Computed values

[r2SCAN0] YCd4O(BO3)3 (Cm): V/N = 11.7 Å³/atom [lab value: volume = 11.94 Å³/atom (293 K, diffraction)]
[r2SCAN+rVV10] β-gallium sesquioxide: formation energy = -2.15 eV/atom [lab value: formation enthalpy = -1089.1 kJ/mol (monoclinic, 298 K)]
[r2SCAN meta-GGA] Al4 W1 (Cm): formation energy = -0.16 eV/atom
[revPBE+D3] D019 YAl3 (P63/mmc): lattice parameter a = 6.134 Å, unit cell dimension c = 4.567 Å [lab value: a = 6.276, c = 4.582 Å]